{"formula": "Cs4MgCo3F12", "sg": "Im-3m", "xc": "PBE+U", "volume [Å³/atom]": 15.6}
{"formula": "rhombohedral Zn₃Al₂S₆", "sg": "R3, No. 146", "xc": "r²SCAN", "volume [Å³/atom]": 20.7}
{"formula": "rhombohedral Zr₃Co₈Al", "sg": "R3m, No. 160", "xc": "CHGNet 0.3.0 (machine-learned potential)", "volume [Å³/atom]": 13.4}
{"formula": "cubic iridium monosilicide", "sg": "F4̄3m, No. 216", "xc": "PET-OMAD-S (machine-learned potential)", "volume [Å³/atom]": 18.6, "experiment": "IrSi (Pnma): volume = 13.99 Å³/atom (diffraction)"}